DFT results

GGA-PBEsol run on rutile WO2 in P42/mnm finished: calculated VBM–CBM gap = 0.0 eV
r²SCAN run on wolfram, -1% biaxial strain in the (111) plane finished: bulk resistivity at room temperature = 5 micro-ohm cm; vs experiment: unstrained W (Im-3m): resistivity = 5.5 μΩ cm (bulk value)
HSE06@PBE run on boron subphosphide in R-3m, -1.2% biaxial strain in the (0001) plane finished: calculated Eg (direct) = 3.538 eV
r²SCAN run on CaGaSiH in P3m1, +1.5% biaxial strain in the (0001) plane finished: V/N = 17 Å³/atom; vs experiment: unstrained CaGaSiH (P3m1): volume = 17.26 Å³/atom (diffraction)